First-principles data

[r2SCAN] CaNb2O4 (space group Pbcm): maximum eigenvalue of the hole effective-mass tensor = 0.98 mₑ, splitting between the top two valence bands at the VBM = 0.53 eV, minimum CB to CB+1 separation ΔE_min around the CBM = 0.05 eV, minimum VB1–VB2 splitting over states near the VBM = 0.32 eV
[r2SCAN+rVV10 with independent particles and HSE06's gap, where absorption reaches 1 per μm] CaSnSiS4 (space group Pnma) (remark: by direct transitions alone, 0.19 eV above the indirect gap): photon energy at which the absorption coefficient reaches 1 μm⁻¹ = 3.36 eV
[r2SCAN+rVV10] K2CuBi (space group Cmcm): volume per atom = 33 A^3/atom
[r2SCAN+rVV10] HfSiS (space group P4/nmm): magnetization M = 0.0 μB per atom
[r2SCAN] RhAsS (space group P213), temperature: 300: fractional four-phonon contribution to the inverse lifetime of heat-carrying phonons at room temperature from Boltzmann transport theory at the r2SCAN level = 2 %, MFP below which phonons contribute 50% of κ_lat at room temperature (r²SCAN, BTE) = 137.1 nm
[r2SCAN] Sr6N3Br2F (space group P-3m1): magnetization M = 0.0 μB per atom
[r2SCAN+rVV10] K2LiBAs2 (space group Cccm): enthalpy of formation = -0.4 eV atom⁻¹
[r2SCAN, of the electrons alone, at long wavelengths] LiCl (space group Pm-3m): birefringence = 0.000, index of refraction (n) = 1.710; vs measured: LiCl (Fm-3m): refractive index 1.662 (at 589.3 nm, immersion method)
[r2SCAN+rVV10] TlSe (space group R-3m): volume per atom = 31 A^3/atom; vs measured: TlSe (I4/mcm): volume 28.02 Å³/atom (diffraction)
[a calculation of effective masses (r2SCAN on HSE06's structure, without spin-orbit coupling)] GaSbO4 (space group Cmmm): mean hole effective mass m_h* = 1.48 mₑ, electron density-of-states effective mass = 0.25 mₑ, electron effective mass in the lightest direction = 0.23 mₑ, electron effective mass in the heaviest direction = 0.31 mₑ, energy separation to the next conduction band at the CBM = 4.22 eV, m*_DOS,h = 1.46 mₑ
[r2SCAN+rVV10, averaged at 300 K] Sr3O2I2 (space group C2/m): mean hole effective mass m_h* = 7.05 mₑ
[r2SCAN] Y5RuGa (space group P-1): magnetization M = 0.0 μB per atom
[rev-vdW-DF2] NaSb3F10 (space group P63): calculated E_gap = 4.9 eV; vs measured: band gap 5.0 eV
[r2SCAN] AlSbO3 (space group R-3): calculated direct gap E_g^dir = 4.16 eV
[r2SCAN+rVV10] α-UO3 (space group P-3m1): calculated E_gap = 2.0 eV; vs measured: UO3 (P-3m1): band gap 2.26 eV (film, UV-vis spectroscopy)
[r2SCAN] LiSr3SbO6 (space group R-3c) (remark: without LO-TO splitting): ω_max(Γ) = 672 cm-1